Calculated properties

rhombohedral TaNb2WC4 (space group R3m), R3m order with 20% unlike pairs by OFR2 → density of states within about 0.4 eV of the Fermi level 0.376 states/eV per atom
zinc-blende NbN (space group F-43m), at 1.5 GPa by PBEsol+DMFT → largest lasting moment of a d shell in the paramagnet 0.144 μB, largest instantaneous moment of a d shell 1.642 μB, mass enhancement of the quasiparticles 1.144
monoclinic PtFe4Ni3 (space group C2) by r²SCAN → mean distance from the Pt site to its 12 nearest neighbours 2.593 Å
triclinic MgIn7La4Pt2Li2 (space group P1), -0.5% biaxial strain in the (001) plane by HSE06 → density of states within about 0.4 eV of the Fermi level 0.511 states/eV per atom
triclinic C16H8F6O6S2 (space group P-1), at 0.5 GPa by r2SCAN+rVV10 (remark: doubtful) → hole mass (harmonic mean over directions) 3.119 m_e
trigonal TiSi3NbC5 (space group P3m1), +1% uniaxial strain along [0001] by GAM → density of states within about 0.2 eV of the Fermi level 0.297 states/eV per atom, energy relative to the unstrained cell 1.048 meV/atom, uniaxial stress, positive in tension 3.376 GPa
1T-NbSe2 (space group P-3m1) by HSE06+D3(BJ) → density of states within about 0.2 eV of the Fermi level 0.415 states/eV per atom, mean Fermi velocity 6.553 10⁵ m/s
Ag3AsO4 (space group R3c), +1% uniaxial strain along [11-20], other dimensions held by GW (G0W0 from HSE06) → computed smallest direct gap 1.968 eV [observed: Ag3AsO4 (P-43n): optical gap = 1.55 eV (from a Tauc plot for direct transitions, at an unstated temperature, by diffuse reflectance, on a powder)]